Crystal & Symmetry & System & Method & Volume per atom [A^3/atom] & measured \\
\hline
BaPt5 & P6/mmm & - & DFT (PBEsol) & 18.9 & - \\
Ti₂TaNi & P4/mmm & - & rVV10 & 15.9 & - \\
LaHfNbO6 & P-31c & +1% biaxial strain in the (0001) plane & SevenNet-l3i5+D3(BJ) (machine-learned potential) & 14.4 & - \\
Mg₃NiPd₂ & P4/mmm & - & DFT (PBEsol) & 14.9 & - \\
GaAlB₂N₄ & Amm2 & - & PET-OMAD-S (machine-learned potential) & 8.2 & - \\
Zn₂AsN₃ & Cmc2₁ & - & PET-OMAD-S (machine-learned potential) & 11.6 & - \\
SnHgSe2 & Pmmn & - & rVV10 & 29.2 & - \\
Hf₄Ru & I4/m & at 6 GPa & SevenNet-0 (machine-learned potential) & 19.5 & - \\
Rb₂PdF₅ & P4/mmm & - & DFT (PBEsol) & 19.2 & - \\
LaRh2Li4 & I4/mmm & - & r²SCAN+SOC & 16.1 & - \\
KAlSbH & R3m & - & PBEsol+D4 & 24.9 & - \\
KTlO & R-3m & - & r²SCAN+rVV10 & 22.5 & KTlO (C2/m): volume 23.41 Å³/atom (diffraction) \\
InGaAl₂N₄ & Cm & - & PET-OMAD-S (machine-learned potential) & 11.9 & - \\
Sr6SnPbNF & F-43m & - & DFT (PBEsol) & 27.7 & - \\
SrLi₂O₂ & I4₁/amd & - & r²SCAN+D4 & 13.5 & - \\
W₂Al & I4/mcm & - & PET-OMat-S (machine-learned potential) & 15.6 & - \\
Ni2CuAl & I4/mmm & - & MACE-MPA-0 (machine-learned potential) & 11.7 & - \\
PtNi₃ & R-3m & - & DFT (PBEsol) & 11.7 & - \\
CdGa2O4 & P-42m & - & DFT (PBEsol) & 14.1 & - \\
Sc₂ZnSiO₆ & R3 & - & LDA+U & 9.8 & - \\
TlAlCl2F4 & C2/m & - & PET-MAD-S 1.6 (machine-learned potential) & 15.8 & - \\
TaW3Mo4 & Pmm2 & - & r2SCAN meta-GGA & 16.3 & - \\
TiMo₃Si₂C₆ & P3m1 & +1.5% strain applied along the [0001] axis & r2SCAN meta-GGA & 12.1 & - \\
tin carbide & Cm & - & HISS & 15.7 & - \\